Simulation summary

| crystal | symmetry | case | theory | result | lab value |
|---|---|---|---|---|---|
| CeBiHf6Si8O32 | I-4 | - | DFT (r2SCAN) | ρ_calc 7.40 g/cc; signed distance to the hull of all other phases (positive above) 104 meV per atom; cohesive energy of the solid 6.77 eV atom⁻¹ | - |
| Cs₃SeS₄ | P1̄ | - | r²SCAN+rVV10 | atomic volume 36.2 A^3/atom | - |
| CaYAlGeO6 | Ibca | - | hybrid DFT (HSE06) | theoretical smallest direct gap 5.45 eV; theoretical energy gap including spin-orbit interaction 5.43 eV | - |
| HgScInSnS6 | I41md | - | hybrid DFT (HSE06) | theoretical Eg 1.95 eV | - |
| TiSn2O4 | P42/mbc | - | hybrid DFT (HSE06) | theoretical smallest direct gap 2.00 eV | optical gap = 1.5 eV (roughly, the onset of the photovoltage, at an unstated temperature, by surface photovoltage spectroscopy, on a powder) |
| half-Heusler HfIrSb | F-43m | - | DFT (r2SCAN) | net magnetization 0.00 μB per atom | - |
| Li₂AgCdC₈ | P6̄m2 | - | DFT (r2SCAN) | net magnetization 0.00 μB per atom | - |
| LaNiSi2 | Cmcm | (001) surface, no spin | DFT (r2SCAN) | specific surface energy 1.35 J/m2 | - |
| Ba₃Ir₂O₉ | P3̄m1 | - | DFT (r2SCAN) | lowest zone-center optical phonon frequency 82 cm^-1 | - |
| NaSr2YOs4Si4 | P4/mmm | - | DFT (r2SCAN) | shear modulus μ 37 GPa; Young's modulus of elasticity 87 GPa | - |
| Sc3Ta2Pb2B8 | Pmmm | - | DFT (r2SCAN) | ΔEf -0.75 eV atom⁻¹ | - |
| Hf₂ZrTi₂Os₅Ir₅Al₅ | P4mm | - | DFT (r2SCAN) | ΔEf -0.84 eV atom⁻¹ | - |
| TlO(OH) | Cmc2₁ | - | r²SCAN+rVV10 | net magnetization 0.00 μB per atom | - |
| In31MoSe40S8 | P1 | - | r²SCAN+rVV10 | shear modulus μ 22 GPa; Young's modulus of elasticity 57 GPa | - |
| ZrIrGa₂ | Cmcm | (1 1 1) surface | DFT (r2SCAN) | specific surface energy 1.77 J/m2 | - |
| Li₆UHf₂N₆ | P3̄1m | - | DFT (r2SCAN) | net magnetization 0.00 μB per atom | - |